1. InYTe2Cl2 [Pc], free-standing 2D crystal, 2 layers thick: PBE+D3(BJ) (remark: doubtful) EA 3.85 eV
2. 2H-WTe2, free-standing 2D crystal, 4 layers thick: HSE06@PBE (remark: doubtful: the step to a band edge, which was taken from another method's bands, may not hold here) EA 3.39 eV
3. α-SnSe [Pnma], sheet, 2 layers: LAK EA 3.15 eV [experimental value: SnSe (orthorhombic (GeS-type, Pnma)): electron affinity = 4.03 eV ((100) face, photoemission plus optical absorption)]
4. Cs2TeI6(111) surface [Fm-3m], film 6.7 angstroms in thickness: HSE06@PBE EA 3.87 eV